DFT results

hybrid DFT (HSE06) gives NbMoAs2 (space group P3m1) a volume of 16.5 Å³/atom.

MACE-MPA-0 (machine-learned potential) predicts that orthorhombic Sr2Ru4Ge2AsP (space group Amm2, #38) has a volume of 19.5 Å³/atom.

MACE-MPA-0 (machine-learned potential) predicts that rhombohedral NaLi2MoF6 (space group R-3, #148) (+1.5% [0001] uniaxial strain) has a volume of 13.1 Å³/atom.

HSE06+D3(BJ) predicts that trigonal TaPt2SSe5 (space group P3m1, #156) ((0001) biaxial strain, ε = -1.6%) has a volume of 19.5 Å³/atom.

SCAN predicts that hexagonal NaBeP (space group P63/mmc, #194) has a volume of 16.9 Å³/atom.

DFT (PBEsol) predicts that hexagonal SrP (space group P-62m, #189) has a volume of 27.5 Å³/atom. When it is measured, the volume is 28.14 Å³/atom (diffraction).

SevenNet-l3i5 (machine-learned potential) predicts that PTaO4 (space group Cm) has a volume of 13.8 Å³/atom.

HISS predicts that cubic Co3Si (space group Fm-3m, #225) has a volume of 11.4 Å³/atom.

DFT (r2SCAN) predicts that cubic MgScIrSi (space group F-43m, #216) has a volume of 15.4 Å³/atom.

r2SCAN+D3(BJ)+SOC gives monoclinic Sc3In3Ga2N8 (space group P2/m, #10) ((010) biaxial strain, ε = +1.2%) a volume of 11.5 Å³/atom.

Stillinger-Weber (force field) gives rhombohedral CdZnS2 (space group R3m, #160) (-1.6% [0001] uniaxial strain) a volume of 22.0 Å³/atom.

DFT (r2SCAN) gives orthorhombic LaGe5 (space group Immm, #71) a volume of 21.2 Å³/atom.

r2SCAN+SOC predicts that cubic TiTaNbIr (space group F-43m, #216) has a volume of 16.2 Å³/atom.

DFT (PBEsol) gives tetragonal PbSnS2 (space group P4/mmm, #123) a volume of 24.6 Å³/atom.

DFT (PBEsol) gives tetragonal KGaSnS4 (space group I-4, #82) ((001) biaxial strain, ε = +1.5%) a volume of 28.2 Å³/atom.

HSE03 predicts that TiAg (space group Pmma) (+2.4% biaxial strain in the (010) plane) has a volume of 17.9 Å³/atom. In experiments on unstrained TiAg (P4/mmm), the volume is 17.17 Å³/atom (diffraction).

PET-OMat-S (machine-learned potential) predicts that rhombohedral InAl4Sb5 (space group R3m, #160) has a volume of 31.4 Å³/atom.

EAM (force field) predicts that tetragonal TiCu4 (space group I4/m, #87) has a volume of 12.9 Å³/atom.

r2SCAN+D3(BJ) predicts that orthorhombic W2CSi (space group Pmc21, #26) has a volume of 12.4 Å³/atom.

DFT (r2SCAN) predicts that cubic Pt4ZnGa3Ge4 (space group P-43m, #215) has a volume of 17.6 Å³/atom.

DFT (LDA) predicts that ZnCd3As4P4 (space group P1) has a volume of 21.7 Å³/atom.

HISS gives Ca2Li2SeTeF2 (space group P4mm) a volume of 18.5 Å³/atom.

DFT (LDA) gives monoclinic SrSnSe2 (space group Cm, #8) a volume of 27.7 Å³/atom.

TM predicts that tetragonal HfRh4Zn2Si (space group P4/mmm, #123) has a volume of 13.8 Å³/atom.